Ba2GdNbO6 (I4/m): calculated and measured properties

### Volume
| source | value | notes |
|---|---|---|
| DFT (PBE) | 15.62 Å³/atom | calculated |
| r2SCAN+rVV10 | 15.22 Å³/atom | calculated |
| B3LYP | 15.74 Å³/atom | calculated |
| HSE06 hybrid DFT | 15.27 Å³/atom | calculated |
| revPBE+D3 | 15.35 Å³/atom | calculated |
| BLYP | 16.15 Å³/atom | calculated |
| DFT (PBEsol) | 15.03 Å³/atom | calculated |
| r2SCAN+D3 | 15.23 Å³/atom | calculated |
| RPBE | 16.06 Å³/atom | calculated |
| r2SCAN meta-GGA | 15.37 Å³/atom | calculated |
| revPBE | 15.93 Å³/atom | calculated |
| DFT-LDA | 14.63 Å³/atom | calculated |
| HSEsol | 14.89 Å³/atom | calculated |
| PBE0 | 15.27 Å³/atom | calculated |
| lab | 15.33 Å³/atom | diffraction |

### Static dielectric constant
| source | value | notes |
|---|---|---|
| r2SCAN+rVV10, with HSE06's ε∞ | 41.6 | calculated |
| r2SCAN+D3, with HSE06's ε∞ | 43 | calculated |
| PBE0 | 49.2 | calculated |
| PBE+D3 | 49.8 | calculated |
| HSE06 hybrid DFT | 50.3 | calculated |
| revPBE+D3 | 50 | calculated |
| DFT (PBE) | 61.2 | calculated |
| DFT-LDA | 45 | calculated |
| r2SCAN+D4, with HSE06's ε∞ | 44.3 | calculated |
| r2SCAN, with HSE06's ε∞ | 46.2 | calculated |
| DFT (PBEsol) | 50.8 | calculated |
| B3LYP | 53.6 | calculated |
| revPBE | 75.8 | calculated |
| HSE06+D3 | 40 | calculated |
| lab | 40 | Hakki-Coleman resonator |

### Lattice constant a
| source | value | notes |
|---|---|---|
| r2SCAN+rVV10 | 5.97 Å | calculated |
| r2SCAN meta-GGA | 5.992 Å | calculated |
| DFT-LDA | 5.883 Å | calculated |
| PBE0 | 5.979 Å | calculated |
| revPBE | 6.066 Å | calculated |
| revPBE+D3 | 5.981 Å | calculated |
| DFT (PBE) | 6.023 Å | calculated |
| r2SCAN0 | 5.968 Å | calculated |
| DFT (PBEsol) | 5.94 Å | calculated |
| HSE06+D3 | 5.919 Å | calculated |
| HSE06 hybrid DFT | 5.979 Å | calculated |
| RPBE | 6.084 Å | calculated |
| B3LYP | 6.042 Å | calculated |
| r2SCAN+D3 | 5.972 Å | calculated |
| lab | 5.999 Å | diffraction |
| lab | 5.994 Å | tetragonal |